Hf2NbS3Te3 (P3m1) / rev-vdW-DF2 / DOS near E_F (about ±0.2 eV) 0.528 states/eV per atom
NiPdScZn (F-43m) / HSE06 / formation energy from the elements -0.65 eV/atom
CuGe2SeTe2 (Imm2) / r²SCAN / DOS near E_F (about ±0.2 eV) 0.445 states/eV per atom
NiCo6Ru (P4/mmm) / PBEsol / average volume per atom 10.7 A^3/atom
Ir6RhMn (Fmmm) / PBEsol+DMFT / maximum PM-phase persistent d-shell moment 2.277 μB / largest instantaneous d-electron local moment 2.896 μB
Co3Y (R-3m), +2.4% [0001] uniaxial strain / PBEsol / DOS near E_F (about ±0.4 eV) 1.322 states/eV per atom / spin polarization near E_F -55.68 % / maximum local spin moment 1.424 μB / strain energy per atom 3.945 meV/atom / uniaxial stress σ (positive in tension) 3.963 GPa; vs experiment: unstrained Co3Y (R-3m): ordered moment = 0.8 μB (single crystal, for Co, polarised neutron diffraction)
V2P (Pnma) / rev-vdW-DF2 (remark: doubtful: it includes the strain energy of another functional's geometry) / formation energy from the elements -0.80 eV/atom
In3Ga5P7Sb (Pm) / mBEEF / reflectance (589 nm) 33.01 % / n(589 nm) 3.678 / imaginary refractive index (589 nm) 0.281 / n(193 nm) 1.394 / imaginary refractive index (193 nm) 2.550
FeMnO3 (P21/m) / r²SCAN (remark: doubtful: it includes the strain energy of another functional's geometry) / formation energy from the elements -1.73 eV/atom
ordered Hg0.5Mg0.5S (R3m) / PBEsol / hole effective mass (harmonic mean over directions) 0.265 m_e / G_Hill 16.50 GPa / modulus of elasticity (Hill average) 45.25 GPa / C11 88.87 GPa / C12 49.65 GPa
Ga4InIrNd (P4/mmm) / r²SCAN (remark: doubtful: the run may have ended in a false, metastable or unconverged electronic or spin state) / net spin moment 0.04 μ_B/atom
HfO2 (Pbcn), +1.5% [001] uniaxial strain / PBEsol / strain energy per atom 1.663 meV/atom / uniaxial stress σ (positive in tension) 3.193 GPa
ordered In0.5Al0.5P0.25As0.75 (Cmmm), at 2 GPa / r²SCAN / longest In–neighbour distance in the first coordination sphere 2.731 angstrom / volume change -2.271 %
NaSn2As2 (R-3m), +0.75% uniaxial strain along [1-100] / PBEsol / calculated band gap 0.00 eV; vs experiment: unstrained NaSn2As2 (R-3m): band gap = 0 eV (metallic, no gap)
SnCo3Y3 (Cmcm) / PBEsol / lowest optical-branch frequency at the BZ center (negative for an imaginary mode) 47.02 1/cm
ZnBeSi2P4 (Ama2) / r²SCAN / theoretical density 2.957 g/cm³ / avg. NN distance r_NN 2.202 angstrom / a 7.393 angstrom / b-axis length 7.395 angstrom / cell parameter along the c axis 10.45 angstrom